DFT results

Formula  Symmetry  Functional  Volume per atom [Å3/atom]  measured
InGaSb2  P3m1  PBEsol+D3(BJ)  30.4  -
hcp titanium  -  PET-OMat-S (machine-learned potential)  17.3  volume 17.66 Å³/atom (diffraction)
V6Sr4O13  I-43m, no. 217  PBE+U  19.0  -
Sc2YN3  Cmcm, no. 63  DFT-PBE  14.8  -